First-principles data

ordered BaIn1.5Ga2.5 in P-4m2, tetragonal
functional: r2SCAN
volume: 25 Å³/atom

CuLu2LiSe4 in P21/m, monoclinic
functional: r2SCAN+D4
volume: 23 Å³/atom

Tl3Mg4Ge4 in C2/m, monoclinic
functional: r2SCAN
volume: 23 Å³/atom

BiKCs2 in F-43m, cubic
functional: r2SCAN
volume: 47 Å³/atom

SnHf in P213, cubic
functional: PBEsol
volume: 22 Å³/atom
experimental value: volume 21.88 Å³/atom (diffraction)

LiAgI2 in Pna21
functional: r2SCAN+rVV10
volume: 33 Å³/atom

AuLi2N3 in R-3m, rhombohedral
functional: r2SCAN
volume: 11 Å³/atom

TaHfSe4 in P2/m, monoclinic
functional: optB86b-vdW
volume: 23 Å³/atom

ZnCdP2S6 in C2, monoclinic
functional: r2SCAN+rVV10
volume: 21 Å³/atom

CsScO2 in R-3m
functional: r2SCAN
volume: 16 Å³/atom

RbCsH2Br4 in C2/m, monoclinic
functional: r2SCAN+rVV10
volume: 35 Å³/atom

HgPd2 in I4/mmm, tetragonal
functional: r2SCAN
volume: 17 Å³/atom

PdAgCs2I5 in Pmm2, orthorhombic
functional: r2SCAN+rVV10
volume: 41 Å³/atom

Ga3Pd2Sr in P6/mmm, hexagonal
functional: r2SCAN+rVV10
volume: 18 Å³/atom

NiBeSi in Pnma, no spin
functional: r2SCAN
volume: 10 Å³/atom

TlGeCl3 in R3c, rhombohedral
functional: rev-vdW-DF2
volume: 29 Å³/atom